Computed values

[HSE06+D3(BJ)] aluminum arsenide (AlAs), (110) surface, 6.1 Å thick: conduction band minimum below the vacuum level = 4.90 eV; vs experiment: AlAs (zincblende, F-43m): electron affinity 3.5 eV (298 K)
[DFT (PBE)] orthorhombic indium antimonide (InSb) (#59), (010) surface, 6.0 Å thick (remark: doubtful): average DOS within approximately ±0.2 eV of the Fermi level = 0.395 states/eV per atom
[r2SCAN meta-GGA] orthorhombic HfZr2TiNbN5 (#44): mass density = 8.462 g/cm3, mean NN distance = 2.203 angstrom, a-axis lattice constant = 3.163 angstrom, length of lattice vector b = 4.490 angstrom, cell length c = 15.80 angstrom, mean bond length at the Ti site for 6-fold coordination = 2.205 angstrom
[PBE+D3] trigonal ordered GaSe0.5S0.5 (#156), two-dimensional crystal, layer count 2: energy of cleavage = 0.29 J/m2
[DFT (PBE)] rhombohedral ordered SnS1.75Te0.25 (#160), Bi dopant on a Sn site (next to 6 S), on 1 of 8 sublattice sites (remark: doubtful): net μ_spin per cell = 0.370 Bohr magnetons, highest spin magnetic moment among all atomic sites = 0.048 Bohr magnetons
[DFT (PBEsol)] Cu4Br3Cl (P-43m): mass density = 5.237 g/cm3, mean NN distance = 2.342 angstrom, a-axis lattice constant = 5.516 angstrom, mean bond length at the Cl site for 4-fold coordination = 2.294 angstrom, mean bond length at the Br site for 4-fold coordination = 2.422 angstrom
[r2SCAN meta-GGA] TaSe2, Nb substituting for Ta in a sheet, 1 in 12: a-axis lattice constant = 3.514 angstrom, thickness between the outermost atoms = 3.504 angstrom, average distance from the impurity site to the 6 nearest atoms = 2.654 angstrom, ΔA_atom/A_atom = -0.030 %
[DFT-LDA] C15 HfCo2 (#227): average DOS within approximately ±0.4 eV of the Fermi level = 1.365 states/eV per atom, DOS spin polarization near EF = -0.36 %, highest spin magnetic moment among all atomic sites = 0.008 Bohr magnetons
[DFT (PBE)] bcc indium (110), 13.2 Å thick (remark: doubtful: it includes the strain energy of another functional's geometry): specific surface energy = 0.32 J/m2; vs experiment: In (phase not stated): mean surface energy 0.674 J/m² (high temperature, printed temperature unit doubtful)
[DFT (PBEsol)] CrSi2 (I4/mmm), (110) surface, 10.9 Å film (remark: doubtful): WF = 4.29 eV; vs experiment: CrSi2 (P6222): work function 3.7 eV
[vdW-DF2] Sc3C2F (P-3m1), (11-20) surface, 8.3 Å film: ionization energy = 3.04 eV
[WC] Pt5CdAs (P4/mmm), Si substituting for As, 1 in 4 (remark: doubtful: it includes the strain energy of another functional's geometry): substitutional energy = -1.51 eV
[HSE06@PBE] monoclinic Hf2ZrSe6 (#12): calculated band gap Eg = 0.95 eV
[PET-OMat-S (machine-learned potential)] trigonal Mg4AsCl5 (#157), Te dopant on a Cl site (site 2 of 2), on 1 of 15 sublattice sites: substitutional energy = 2.53 eV
[DFT-LDA] rhombohedral Na2H6SnO6 (#148): calculated band gap Eg = 3.15 eV
[PBE+D3] triclinic Ga2BSbP2 (#1) (remark: doubtful: it includes the strain energy of another functional's geometry): mixing energy relative to Ga2BP3 and Ga2BSb3 in the Cc structure = 63.24 meV atom⁻¹
[DFT (PBE)] tetragonal Cu6PtGa (#123), neutral vacant Cu site (next to 8 Cu and 4 Ga), periodic cell with 32 atoms: average DOS within approximately ±0.4 eV of the Fermi level = 0.345 states/eV per atom
[r2SCAN+rVV10] rhombohedral ordered AlTe0.5Se0.5 (#160): direction-averaged hole mass mh (harmonic mean) = 0.357 m_e
[HSE06 hybrid DFT] beta-quartz-type beryllium fluoride (10-11), 10.0 Å thick: ionization energy = 10.56 eV
[DFT (PBEsol)] TaW, (100) film, about 11 Å thick, with Ru for the outermost W: WF = 4.06 eV
[r2SCAN meta-GGA] alpha-molybdenum ditelluride, two-dimensional crystal, layer count 1: conduction band minimum below the vacuum level = 3.78 eV; vs experiment: MoTe2 (P63/mmc): electron affinity 4.14 eV (film, 5.6 nm, UPS valence edge combined with the Tauc gap)
[revPBE+D3(BJ)] monoclinic In3Ga2P3As2 (#8), neutral antisite P on the As sublattice (site 1 of 2), 30-atom simulation cell, with respect to the elemental phases (remark: doubtful: it includes the strain energy of another functional's geometry): defect formation enthalpy ΔHf = -0.02 eV
[DFT (PBE)] hexagonal RbScO2 (11-20) (#194), 4.9 Å thick: specific surface energy = 0.79 J/m2
[AM05] trigonal In3PAs2 (11-20) (#156), 4.3 Å thick: calculated minimum direct energy gap = 1.884 eV; vs experiment: bulk In3PAs2 (alloy, F-43m): band gap 0.7 eV (0 K, transmission edge and photoluminescence)
[DFT-LDA] hexagonal manganese telluride (MnTe) (#194), (11-20) surface, 8.3 Å thick (remark: not the ground state; doubtful: it includes the strain energy of another functional's geometry): specific surface energy = 0.79 J/m2
[HSE03] orthorhombic ordered Sc0.8Al0.2N (010) (#71), 6.7 Å thick: ionization energy = 4.10 eV
[PBE+D3] trigonal GaAl2N3 (11-20) (#156), 7.8 Å thick: conduction band minimum below the vacuum level = 3.43 eV
[HSE06@PBE] trigonal ordered In0.5Ga0.5N (11-20) (#156), 5.0 Å thick: conduction band minimum below the vacuum level = 4.39 eV
[r2SCAN meta-GGA] orthorhombic Na2Se2S (#36): mass density = 3.282 g/cm3, mean NN distance = 2.523 angstrom, a-axis lattice constant = 7.225 angstrom, length of lattice vector b = 9.509 angstrom, cell length c = 6.952 angstrom, ⟨dNN⟩ for S = 2.252 angstrom
[DFT (PBEsol)] trigonal Co2Cu (11-20) (#164), 3.7 Å thick: mean NN distance = 2.321 angstrom, slab thickness between the outermost nuclei = 2.439 angstrom, closest atom–atom distance = 2.217 angstrom
[DFT-LDA] trigonal Sn4S3Se4Te (#156), As dopant on a S site (site 2 of 3), doped with 11.1% arsenic: average DOS within approximately ±0.4 eV of the Fermi level = 0.299 states/eV per atom
[SevenNet-0 (machine-learned potential)] MgHfRe2Fe2 (Pm), neutral Fe vacancy (site 1 of 3), 36-atom cell, from the pure elements: defect formation enthalpy ΔHf = 1.75 eV